First-principles data

PBE+D3(BJ) run on orthorhombic C1 K1 La1 O6 Si1 (space group Pmn2₁, No. 31) finished: hole eff. mass (directional harmonic avg.) = 1.875 mₑ
DFT (PBEsol) run on monoclinic Ca1 P2 Zn2 (space group C2/m, No. 12), Si_P, 8.33% Si doping, +1.5% biaxial strain in the (112̄0) plane finished: lattice parameter a = 7.009 Å, cell length b = 3.960 Å, c-axis lattice parameter = 6.833 Å, mean dopant–neighbour distance over the 4 closest atoms = 2.433 Å, relative change in mean atomic volume = 0.022 %
DFT (PBE) run on rhombohedral Cd3 Hg1 Se8 Zn4 (space group R3m, No. 160) finished: average electron effective mass = 0.05 mₑ
DFT (PBEsol) run on monoclinic As4 Hf1 Mo1 (010) surface (space group Cm, No. 8), 5.0-Å-thick slab finished: surface formation energy = 1.67 J/m2
WC run on monoclinic Ge1 Li4 O6 Si1 (010) surface (space group Cm, No. 8), 14.2-Å-thick slab finished: conduction band minimum below the vacuum level = 1.81 eV
DFT-LDA run on K2PtCl6-type Rb₂WCl₆, neutral Wᵢ, 36-atom simulation cell, with respect to the elemental phases (remark: doubtful: it includes the strain energy of another functional's geometry) finished: energy of formation = 3.10 eV
revTPSS run on HfSiO4 (space group P-421m), (100) surface, 9.0 Å film (remark: doubtful: it includes the strain energy of another functional's geometry) finished: surface formation energy = 0.55 J/m2
AM05 run on monoclinic Al1 Ga1 O3 (space group Cm, No. 8) finished: volume = 10.1 A^3/atom
DFT (PBEsol) run on cubic Ag1 Ba2 Sb1 (110) surface (space group Fm3̄m, No. 225), 11.6-Å-thick slab finished: calculated band-gap energy = 0.16 eV
PW91 run on tetragonal As1 Co1 Li1 (space group P4/nmm, No. 129), neutral V_Co, 24-atom supercell (remark: doubtful) finished: D(E) averaged from about 0.4 eV below to about 0.4 eV above EF = 0.583 states/eV per atom
DFT (PBEsol) run on monoclinic Al1 Cd1 In1 O4 (space group Cm, No. 8), (112̄0) biaxial strain ε∥ = -1.6%, ordered-cell indexing finished: lattice parameter a = 5.659 Å, cell length b = 3.386 Å, c-axis lattice parameter = 9.054 Å
DFT (PBEsol) run on C49 HfSi2 (space group Cmcm), neutral Hf vacancy, 30-atom cell, Hf-rich finished: energy of formation = 3.16 eV
DFT (PBE) run on orthorhombic Ge2 N2 O1 (010) surface (space group Cmc2₁, No. 36), 11.6-Å-thick slab finished: calculated Eg^dir = 1.908 eV
rev-vdW-DF2 run on tetragonal As1 Li1 Mg1 (100) surface (space group P4/nmm, No. 129), 5.9-Å-thick slab (remark: doubtful: it includes the strain energy of another functional's geometry) finished: surface formation energy = 1.05 J/m2
DFT (PBEsol) run on ScCd3 (space group P63/mmc), Mn substituting for Sc, 1 in 6 finished: energy of substitution = 2.03 eV
DFT (PBE) run on tetragonal In1 P1 Pt5 (space group P4/mmm, No. 123), neutral In_P, 28-atom simulation cell, with respect to the elemental phases finished: energy of formation = 1.93 eV
revPBE run on body-centered cubic strontium finished: volume = 52.9 A^3/atom; vs expt.: Sr (Fm-3m): volume 56.32 Å³/atom (diffraction)
DFT (PBEsol) run on monoclinic Li2 Nb1 O6 Ta1 (space group C2, No. 5) (remark: doubtful) finished: hole eff. mass (directional harmonic avg.) = 1.418 mₑ
DFT (PBE) run on triclinic Al1 As2 Ga1 (space group P1, No. 1), neutral Ga_Al (site 1 of 2), 36-atom supercell finished: mean outward relaxation of the nearest neighbours around the defect = 0.013 Å, largest displacement magnitude among host-lattice atoms = 0.014 Å
HSE06@PBE run on cadmium(II) oxide (CdO), (110)-oriented film, film thickness ~9 Å finished: ionization potential (IP) = 6.84 eV
r2SCAN meta-GGA run on orthorhombic Nb1 O8 Ti3 (space group Cmmm, No. 65), neutral V_Ti (site 2 of 2), 24-atom supercell finished: mean outward relaxation of the nearest neighbours around the defect = 0.135 Å, largest displacement magnitude among host-lattice atoms = 0.186 Å
SevenNet-0 (machine-learned potential) run on monoclinic manganese(II) tungstate (MnWO₄) (space group P2/c, No. 13) finished: volume = 12.2 A^3/atom; vs expt.: volume 11.53 Å³/atom (diffraction)
PBEsol+D3(BJ) run on Ga2PAs (space group P3m1), (11-20) surface, 3.9 Å film (remark: doubtful: it includes the strain energy of another functional's geometry) finished: surface formation energy = 0.88 J/m2
PET-OMat-S (machine-learned potential) run on tetragonal Au1 In2 (space group P4/nmm, No. 129) (remark: doubtful: it relaxed to a cell whose proportions differ from the given one's by over 8%) finished: ΔHf = -0.08 eV per atom; vs expt.: Au1 In2 (Fm-3m): formation enthalpy -18 kcal/mol (298.15 K)
rev-vdW-DF2 run on monoclinic Mo1 Se1 Te1 (space group Pm, No. 6) finished: D(E) averaged from about 0.4 eV below to about 0.4 eV above EF = 0.356 states/eV per atom
PBE+D3(BJ) run on monoclinic Re1 S6 Se2 W3 (space group Cm, No. 8) finished: calculated band-gap energy = 0.00 eV
DFT (PBE) run on orthorhombic Nb1 O8 Ta1 Y2 (space group Immm, No. 71) finished: hole eff. mass (directional harmonic avg.) = 2.390 mₑ
DFT (PBEsol) run on monoclinic Al2 N5 Sc3 (100) surface (space group C2/m, No. 12), 8.8-Å-thick slab finished: mean distance to the closest neighbouring atom = 1.995 Å, slab thickness between the outermost nuclei = 7.601 Å, minimum atomic pair distance r_min = 1.864 Å
DFT-LDA run on rhombohedral Ru1 Sc1 (space group R3̄m, No. 166), neutral Ru_Sc, 32-atom supercell at +2% equibiaxial strain parallel to (111), Sc-rich growth conditions (remark: doubtful: it includes the strain energy of another functional's geometry) finished: energy of formation = 2.75 eV
DFT (PBE) run on rhombohedral Ga4 In1 Sb5 (space group R3m, No. 160) finished: lattice parameter a = 4.458 Å, c-axis lattice parameter = 54.56 Å, mass density = 5.319 g/cc, mean distance to the closest neighbouring atom = 2.705 Å, minimum atomic pair distance r_min = 2.685 Å
DFT (PBE) run on zincblende aluminum arsenide, Ga_Al, 1 in every 27 substituted finished: energy of substitution = 0.31 eV
rev-vdW-DF2 run on rhombohedral Bi2 Ge1 Te4 (space group R3m, No. 160), two-dimensional (2D) nanosheet, 2-layer finished: mean distance to the closest neighbouring atom = 3.034 Å, vertical distance between the top and bottom atoms = 25.31 Å, mean interlayer d-spacing = 14.04 Å